DFT results

When ferroelectric LN (biaxially strained by +0.5% in the (11-20) plane) is calculated with DD-r2SCANH, the computed smallest direct gap is 5.854 eV. When unstrained LiNbO3 (R3c) is measured, the smallest direct gap is 3.8 eV (single crystal, optical absorption).
We ran DFT-PBEsol on Al2BiSbO8 (Cmmm) and found that its electron effective mass is 0.19 electron masses.
We ran rev-vdW-DF2 on NiBi2 (C2/m) and found that its density of states within about 0.2 eV of the Fermi level is 0.509 states/eV per atom.
When CaPd2GeSi (I4mm) is calculated with OFR2, the density of states within about 0.2 eV of the Fermi level is 0.520 states/eV per atom.
When InSiTe3 (R-3) is calculated with HSE06+D3(BJ), the bulk modulus is 35 GPa.
When Ca2NiPd (Immm) is calculated with BLYP, the density of states within about 0.4 eV of the Fermi level is 0.466 states/eV per atom.
We ran DFT (LDA) on La2SeO (P4/mmm) (remark: doubtful: the cell and its end members may not have kept one structure) and found that its energy of mixing from LaSe and LaO in the Fm-3m structure is 405.8 meV/atom.
We ran DFT-r2SCAN on BaTe3 (P-421m) (remark: doubtful) and found that its mean electronic relative permittivity is 10.40 and its long-wavelength refractive index (mean over directions) is 3.224.
We ran r2SCANh on bromellite (beryllia) (shear strain of +5.4% between the [0001] and [1-100] directions) and found that its computed band gap is 9.3 eV. In the lab, unstrained BeO (wurtzite, P63mc) shows a band gap of 10.59 eV.
We ran DFT-r2SCAN on Ba2La4S5O3 (Cm) (remark: doubtful: the cell and its end members may not have kept one structure) and found that its energy of mixing from BaLa2O4 and BaLa2S4 in the Fd-3m structure is 25.80 meV/atom.
When AlAsO4 (F-43m) is calculated with PBEsol+U (remark: doubtful), the hole mass (harmonic mean over directions) is 1.768 m_e.
When Sc2LaBiO6 (Cc) is calculated with DFT-r2SCAN (remark: doubtful), the hole mass (harmonic mean over directions) is 4.530 m_e.
We ran DFT-HSE06 on LaZnAl3 (I-4m2) and found that its computed band gap is 0.0 eV.
When rock-salt indium(III) arsenide (ε_[110] = -4.5%, uniaxial) is calculated with DFT-HSE06, the volume is 23 Å³ per atom. As measured, unstrained InAs (F-43m) has a volume of 27.79 Å³/atom (diffraction).
We ran DFT-PBEsol on Ca3AlO (Pm-3m) and found that its volume is 22 Å³ per atom.
When ordered AlP0.4As0.2Sb0.4 (R3m) ((0001) in-plane biaxial strain of -3%, no out-of-plane cell relaxation) is calculated with DFT-PBEsol, the computed band gap is 0.0 eV.
When HfZr2Au (P4/mmm) is calculated with DFT (LDA), the volume is 20 Å³ per atom.
When CdHg3SSeTe2 (Cm) is calculated with DFT-r2SCAN, the mean distance from the Hg site to its 4 nearest neighbours is 2.739 Å.
When CdAlInGeSbAs3 (P1) is calculated with r2SCAN+D3(BJ) (remark: doubtful: it includes the strain energy of another functional's geometry), the energy of mixing from CdIn2GeSbAs3 and CdAl2GeSbAs3 in the Cm structure is -2.081 meV/atom.
We ran DFT-PBEsol on yttrium niobate (P2/c) (remark: without LO-TO splitting) and found that its highest zone-center phonon is 795 cm⁻¹. In experiments on YNbO4 (M fergusonite (monoclinic), C2/c), the highest zone-centre phonon is 815 cm⁻¹ (powder, Raman-active modes only, Raman spectroscopy).
We ran r2SCAN+rVV10 on WTlOIBr3 (Cm) and found that its density of states within about 0.4 eV of the Fermi level is 0.548 states/eV per atom, its highest zone-centre vibration of the computed cell is 435.2 cm⁻¹ and its energy of mixing from WTlOBr4 and WTlOI4 in the C2/m structure is -0.640 meV/atom.
When zinc silicon nitride (P3m1) (external pressure of 3 GPa) is calculated with mTASK, the computed smallest direct gap is 1.954 eV.
When Sb2AsS2 (C2/m) (external pressure of 2 GPa) is calculated with DFT (LDA), the volume is 22 Å³ per atom. When Sb2AsS2 (C2/m) at ambient pressure is measured, the volume is 24.04 Å³/atom (diffraction).
We ran DFT-r2SCAN on cristobalite-type PNO (I2_12_12_1) and found that its longest distance from N to its first shell of neighbours is 1.558 Å.